Calculated properties

Q: What does HSE06 give for tetragonal MnSrAs in P4/nmm (at 4.5 GPa) (remark: doubtful: it relaxed to a cell whose proportions differ from the given one's by over 8%)?
A: The net magnetization is 1.34 μ_B/atom.

Q: What does SevenNet-l3i5 (machine-learned potential) give for trigonal Cu<sub>2</sub>YLaO<sub>4</sub> in P-3m1?
A: The E<sub>form</sub> is -2.33 eV atom⁻¹.

Task: estimate the AM05 result for Pd2AuAl in P4/mmm.
Answer: softest optical mode frequency at q = 0 (negative if unstable) 93.38 cm⁻¹

Q: What does r2SCAN give for CuAlSiO4 in I-4 (remark: without LO-TO splitting)?
A: The top zone-centre optical mode is 953 cm⁻¹.

Task: estimate the r2SCAN+D3(BJ) result for In2SSeTe in Pm.
Answer: mean bond length between the In site and its 6 nearest neighbours 2.945 Å

Task: estimate the r2SCAN+SOC result for tetragonal Al<sub>4</sub>Pd<sub>5</sub>La in P4/mmm.
Answer: density of states within about 0.2 eV of the Fermi energy 0.335 states/eV per atom

Q: What does PBEsol give for orthorhombic PtRuTa<sub>2</sub> in Cmmm (+1.6% uniaxial strain along [001], other dimensions held)?
A: The density of states within about 0.2 eV of the Fermi energy is 0.551 states/eV per atom, the elastic strain energy is 3.946 meV per atom and the longitudinal stress in uniaxial tension (+) or compression (−) is 5.360 GPa.

Task: estimate the MACE-MPA-0 (machine-learned potential) result for rhombohedral Al<sub>2</sub>CdSiO<sub>6</sub> in R3 (remark: without LO-TO splitting).
Answer: top zone-centre optical mode 800 cm⁻¹

Task: estimate the HSE06 result for tetragonal LiKSe in P4/nmm.
Answer: computed minimum vertical band gap 3.592 eV

Q: What does r2SCAN+D3(BJ) give for tetragonal AgCsC<sub>2</sub> in P4<sub>2</sub>/mmc?
A: The average volume per atom is 29.4 A^3/atom.

Task: estimate the PBEsol+D3(BJ) result for CdClI in C2/m.
Answer: E<sub>form</sub> -1.17 eV atom⁻¹

Q: What does HSE06+D3(BJ) give for In3TeS2 in P-3m1 (on the lattice of Bi3TeS2)?
A: The density of states within about 0.4 eV of the Fermi energy is 0.262 states/eV per atom.

Q: What does PET-OMat-S (machine-learned potential) give for orthorhombic Cu<sub>3</sub>Pt<sub>2</sub>Co in Pmmm (+0.5% biaxial strain in the (001) plane)?
A: The average volume per atom is 13.1 A^3/atom.

Task: estimate the PBEsol result for monoclinic ZnCa<sub>2</sub>NSb in P2<sub>1</sub>/m.
Answer: average volume per atom 21.3 A^3/atom

Q: What does r2SCAN+SOC give for tetragonal Ag<sub>4</sub>Ge in P4/nbm?
A: The E<sub>form</sub> is 0.18 eV atom⁻¹.

Q: What does HSE06 give for tetragonal Cd<sub>2</sub>Au<sub>2</sub>La in I4/mmm (remark: without LO-TO splitting)?
A: The top zone-centre optical mode is 139 cm⁻¹.

Task: estimate the PBEsol result for orthorhombic Y<sub>2</sub>SiO<sub>5</sub> in Pnma.
Answer: E<sub>form</sub> -3.39 eV atom⁻¹
Measurements on Y2SiO5 (C2/c) find a formation enthalpy of -2868 kJ/mol, or -3.716 eV/atom (high-temperature drop solution calorimetry).

Task: estimate the LAK result for double perovskite RuLuBa<sub>2</sub>O<sub>6</sub>.
Answer: net magnetization 0.30 μ_B/atom

Q: What does PET-OMat-S (machine-learned potential) give for tetragonal HfSc<sub>2</sub>As<sub>3</sub> in I4/mmm?
A: The E<sub>form</sub> is -1.25 eV atom⁻¹.

Q: What does PBEsol give for rhombohedral BiCo<sub>2</sub>MgO<sub>6</sub> in R3?
A: The E<sub>form</sub> is -1.36 eV atom⁻¹.

Q: What does PBEsol give for ZnRuPd6 in P4/mmm?
A: The net magnetization is 0.20 μ_B/atom.

Q: What does MS1 give for monoclinic MnTe<sub>3</sub> in P2<sub>1</sub>/m?
A: The net magnetization is 0.64 μ_B/atom.

Q: What does r2SCAN give for NpBr4 in I41/amd?
A: The largest single-site spin moment (m<sub>max</sub>) is 3.088 Bohr magnetons.

Q: What does PET-OMat-S (machine-learned potential) give for monoclinic Mo<sub>3</sub>Se<sub>2</sub>S<sub>2</sub> in C2/m?
A: The softest optical mode frequency at q = 0 (negative if unstable) is 134.1 cm⁻¹.

Q: What does PBEsol give for cubic GaNiPtRh in F-43m (+0.75% biaxial strain in the (110) plane)?
A: The orbital moment m<sub>orb</sub> of the most strongly magnetic element is 0.044 Bohr magnetons, the elastic strain energy is 1.518 meV per atom and the mean in-plane normal stress in the tension-positive convention is 2.571 GPa.

Task: estimate the r2SCAN result for orthorhombic HfZr<sub>3</sub>O<sub>8</sub> in Pmm2 (+4.5% shear strain between [100] and [010]).
Answer: elastic strain energy 12.54 meV per atom and shear stress 7.944 GPa

Task: estimate the HSE06 result for hexagonal Bi<sub>2</sub>Sn<sub>2</sub>Ca in P6<sub>3</sub>/mmc (remark: doubtful: the cell is unstable against strain in DFT).
Answer: C11 48.09 GPa, C12 19.62 GPa, C13 15.65 GPa, C33 24.68 GPa and C44 -6.81 GPa

Q: What does AM05 give for tetragonal V<sub>2</sub>La<sub>3</sub>N<sub>6</sub> in I4/mmm?
A: The density of states within about 0.4 eV of the Fermi energy is 0.237 states/eV per atom.

Q: What does PET-OMat-S (machine-learned potential) give for trigonal Al<sub>2</sub>MoV<sub>3</sub>C<sub>2</sub> in P3m1?
A: The softest optical mode frequency at q = 0 (negative if unstable) is 93.56 cm⁻¹.

Q: What does RPA@r2SCAN give for cubic NiRuSc<sub>2</sub> in Fm-3m?
A: The E<sub>form</sub> is -0.58 eV atom⁻¹.

Task: estimate the HSE06 result for WRu in Pmma.
Answer: average volume per atom 14.5 A^3/atom

Q: What does r2SCAN give for rhombohedral Al<sub>7</sub>Sb<sub>5</sub>As<sub>2</sub> in R3m (-2% biaxial strain in the (0001) plane)?
A: The m<sub>h</sub>* (harmonic average over directions) is 0.268 mₑ, the elastic strain energy is 9.431 meV per atom and the mean in-plane normal stress in the tension-positive convention is -2.811 GPa.